Simulation summary

Calculations on triclinic Bi₁₃O₁₂Cl₁₅ (space group P1̄) (non-spin-polarized) with r2SCAN+rVV10 yield a bulk modulus K of 33 GPa. With r2SCAN meta-GGA, we obtain for tetragonal manganese tungsten nitride Mn₄WN₅ (space group I4̄) an E_f of -0.57 eV atom⁻¹. With r2SCAN meta-GGA, we obtain for orthorhombic BaCdAu₂(CN)₆ (space group Imm2) a D_calc of 3.44 g/cm³, a decomposition energy (negative if stable) of 321 meV atom⁻¹ and an E_coh per atom of 5.22 eV atom⁻¹. Calculations on orthorhombic hafnium rhodium silicide HfRhSi (space group Pnma) with DFT (PBE) yield a mean atomic volume of 15.9 Å³/atom. With r2SCAN meta-GGA, we obtain for monoclinic palladium tantalum selenide PdTa₂Se₅ (space group C2/m) a calculated band gap E_g of 0.00 eV. With DFT (PBEsol), we obtain for cubic Pt-Cu-Be compound PtCuBe₂ (space group Fm3̄m) a mean atomic volume of 10.4 Å³/atom. Calculations on triclinic Ba₄Hg₅O₈I₂ (space group P1̄) with HSE06 hybrid DFT yield a calculated minimum direct band gap of 3.00 eV. With GW (G₀W₀@r2SCAN), we obtain for rhombohedral zinc metaborate (space group R3̄) (start: r²SCAN) a calculated band gap E_g of 8.11 eV. Measurements on BN (P63/mmc) find a formation enthalpy of -254.4 kJ/mol (hexagonal, 298 K). Calculations on hexagonal boron nitride with r2SCAN+rVV10 yield an E_f of -1.41 eV atom⁻¹. Calculations on triclinic silver chromium oxide Ag₂Cr₃O₁₀ (space group P1) with r2SCAN+U yield an E_f of -1.34 eV atom⁻¹. Calculations on tetragonal cesium tin bromide Cs₃Sn₂Br₇ (space group I4/mmm) with HSEsol yield an E_f of -1.41 eV atom⁻¹. With r2SCAN meta-GGA, we obtain for cubic radium actinium bismuth oxide Ra₂AcBiO₆ (space group Fm3̄m) an E_f of -2.49 eV atom⁻¹. With r2SCAN meta-GGA, we obtain for cubic ordered BaW₀.₅Mo₀.₅O₃ (space group Fm3̄m) a largest atom-resolved magnetic moment of 1.33 μ_B, a spontaneous magnetization of 0.17 T, an abs((N_↑ − N_↓)/(N_↑ + N_↓)) at E_F of 100 % and an energy of the lowest non-ferromagnetic order relative to the ferromagnetic state of 99 meV per magnetic atom. With r2SCAN meta-GGA, we obtain for tetragonal ordered Na₀.₅Li₀.₅MgN (space group P4/nmm) a D_calc of 2.42 g/cm³, a decomposition energy (negative if stable) of 110 meV atom⁻¹ and an E_coh per atom of 3.16 eV atom⁻¹. Calculations on monoclinic Mn-Pt compound Mn₄Pt (space group C2/m) with r2SCAN meta-GGA yield a net spin moment of 0.00 μB/atom. Calculations on orthorhombic lithium nickel manganese oxide LiNiMnO₄ (space group Imma) (double counting: following, kelvin: 600) with PBEsol+DMFT at 600 K, paramagnetic yield a max. long-lived local moment m_z (DMFT, PM phase) of 2.9 μ_B and a maximum instantaneous local moment along a single axis (DMFT) of 3.12 μ_B. With HSE06 hybrid DFT, we obtain for rhombohedral strontium lutetium hafnium oxide SrLu₂HfO₆ (space group R3) a calculated band gap E_g of 6.11 eV. Calculations on AgMn3O6 (space group P2/m) with r2SCAN+U yield a net spin moment of 0.10 μB/atom. With r2SCAN+U, we obtain for monoclinic rubidium chromium chloride RbCrCl₃ (space group C2/c) a calculated minimum direct band gap of 1.72 eV. With DFT (PBE), we obtain for hexagonal lutetium vanadium antimonide Lu₆VSb₂ (space group P6̄2m) a net spin moment of 0.00 μB/atom. Measurements on CuS (Cmcm) find a volume of 16.71 Å³/atom (8 K, diffraction). With r2SCAN meta-GGA, we obtain for orthorhombic CuS (space group Cmcm) a mean atomic volume of 16.8 Å³/atom. Calculations on Ag2Sn2Se3 (space group Cm) with DFT (PBE) yield a calculated minimum direct band gap of 0.36 eV. With r2SCAN meta-GGA, we obtain for triclinic Cu₃Mn₂O₃F₃ (space group P1) a D_calc of 4.71 g/cm³, a decomposition energy (negative if stable) of 129 meV atom⁻¹ and an E_coh per atom of 4.27 eV atom⁻¹. Calculations on monoclinic samarium manganese molybdenum oxide Sm₂MnMoO₆ (space group P2₁/c) with r2SCAN+U yield an E_f of -2.96 eV atom⁻¹. Calculations on trigonal lithium zinc germanide Li₅Zn₂Ge₂ (space group P3̄m1) (non-spin-polarized) with r2SCAN meta-GGA yield an E_f of -0.37 eV atom⁻¹. With HSE06+D3, we obtain for orthorhombic silicon disulfide a net spin moment of 0.00 μB/atom. Calculations on tetragonal CaFe₂PN₄ (space group I4̄2m) with r2SCAN meta-GGA yield a net spin moment of 0.00 μB/atom. In the lab, PtO2 (phase not stated) shows a formation enthalpy of -133.3 kJ/mol, or -0.4605 eV/atom. Calculations on CaCl2-type platinum dioxide with HSE06 hybrid DFT yield an E_f of -0.48 eV atom⁻¹. Calculations on K3Cu3NiF12 (space group R-3m) with r2SCAN meta-GGA yield a mean atomic volume of 12.9 Å³/atom. Calculations on triclinic manganese titanium oxide Mn₃TiO₆ (space group P1) with r2SCAN+U yield a D_calc of 4.67 g/cm³ and a decomposition energy (negative if stable) of 96 meV atom⁻¹. With r2SCAN+U, we obtain for FeO2 (space group P42/mnm) a bulk modulus K of 148 GPa. Calculations on tetragonal sodium copper tantalum selenide Na₂CuTaSe₄ (space group P4̄2m) with r2SCAN meta-GGA yield an optical dielectric constant calculated with r2SCAN of 3.17.